Calculated properties

According to Boltzmann equation in PET-MAD, on a structure that the potential relaxed and DFT didn't, Ga4TeSe3 [P63mc] (temperature: 300, grain: 20) has a mean lattice thermal conductivity at 300 K by the Boltzmann equation in a learned potential of 15.00 W/(m K), a lattice thermal conductivity in its best direction at 300 K by the Boltzmann equation in a learned potential of 22.15 W/(m K), a lattice thermal conductivity in its worst direction at 300 K by the Boltzmann equation in a learned potential of 0.70 W/(m K), a ratio of the best direction's lattice thermal conductivity to the worst's at 300 K by the Boltzmann equation in a learned potential of 31.78, a mean lattice thermal conductivity with one isotope of each element at 300 K by the Boltzmann equation in a learned potential of 15.78 W/(m K) and a mean width of the phonons, as a share of their frequency, at 300 K by the Boltzmann equation in a learned potential of 0.80 %.

According to r2SCAN, MgInAlTe₄ [I4̄, tetragonal] has a volume of 34.3 Å³ per atom.

According to r²SCAN+DMFT at 600 K with no U on the anions and a fixed double counting, ThCr2Si2-type BaCo₂As₂ [I4/mmm, tetragonal] has a daylight transmittance of a metal's 10 nm film by DMFT of 50 %, a paramagnet's gap in DMFT's optics of 0.0 eV, a weight of the conductivity under 0.5 eV by DMFT, as a share of the bands' of 88 %, an absorption coefficient at 5000 nm by DMFT of 32.6 per μm, a reflectance at 5000 nm by DMFT of 90 % and a solar absorptance of a flat surface by DMFT of 52 %. When BaCo2As2 (I4/mmm) is measured, the band gap is 0 eV (metallic, no gap).

At the Boltzmann equation in the hybrid HSE06 level, Sr₂GeSe₂S₂ [Ama2, orthorhombic] (temperature: 300) shows a mean lattice thermal conductivity at 300 K by the Boltzmann equation in HSE06 of 0.776 W/(m K), a lattice thermal conductivity in its worst direction at 300 K by the Boltzmann equation in HSE06 of 0.76 W/(m K), a ratio of the best direction's lattice thermal conductivity to the worst's at 300 K by the Boltzmann equation in HSE06 of 1.05, a mean width of the phonons, as a share of their frequency, at 300 K by the Boltzmann equation in HSE06 of 3.53 % and a share of the lattice thermal conductivity that is tunnelling between modes at 300 K by the Boltzmann equation in HSE06 of 17.95 %.

According to AMSET without the carriers' screening of phonons (r²SCAN's bands fitted to HSE06's, with spin-orbit coupling), ordered CuIn₀.₅Al₀.₅S₂ [I4̄, tetragonal] has a mobility of holes at 600 K by AMSET of 8 cm²/(V s), a peak power factor with holes at 600 K by AMSET of 20.4 μW/(cm K²), a Seebeck coefficient with 10¹⁹ holes per cm³ at 600 K by AMSET of 540 μV/K, a peak figure of merit with holes at 600 K for an assumed lattice of 0.82, a mobility of holes at 600 K by AMSET along the second-best axis of 8 cm²/(V s) and a rate at which polar phonons scatter holes in the pure crystal at 600 K of 152.1 per ps.

According to r²SCAN+rVV10, SrSn₃Se₄ [Pm, monoclinic] has a calculated least direct gap of 0.78 eV.

At the r2SCAN level, Mg₂ZnAl₃ [P6₃/mmc, hexagonal] (spin-orbit: if heavy) shows a resistivity at 300 K of a square wire 8 nm wide in r2SCAN, with any correction for spin-orbit coupling of 18.7 μΩ cm.

At the r²SCAN+DMFT at 600 K with a fixed double counting, paramagnetic, with an assumed rate for phonons level, MnNiSi₂ [P2₁/m, monoclinic] (double counting: fixed, bands: r2scan, kelvin: 600) (remark: with mostly assumed scattering) shows a paramagnet's resistivity at 600 K by DMFT of 124 μΩ cm.

According to r2SCAN, BaAgGa [P2₁3, cubic] has a spin polarisation of the current, negative for the minority spin of 0.00 %, a lowest plasma frequency of any direction of 1.59 eV, a highest plasma frequency of any direction of 1.59 eV, a resistivity times mean free path of 70.8 10⁻¹⁶ Ω m², a resistivity times mean free path, along the best axis of 70.8 10⁻¹⁶ Ω m² and a resistivity times mean free path, along the worst axis of 70.8 10⁻¹⁶ Ω m².

At the strained cells' levels (r²SCAN, without spin-orbit coupling) level, chalcopyrite CuGaSe₂ (temperature: 300, bands: hse06, carriers: electrons, doping: 19) shows an electrons' deformation potential of 6.5 eV.

According to r²SCAN+rVV10, the (311) face of Sc₂OsPd [Fm3̄m, cubic] has a work function of 3.57 eV.

At the r2SCAN level, Cu₂SiTe₃ [Cc, monoclinic] shows a bulk modulus of 58 GPa.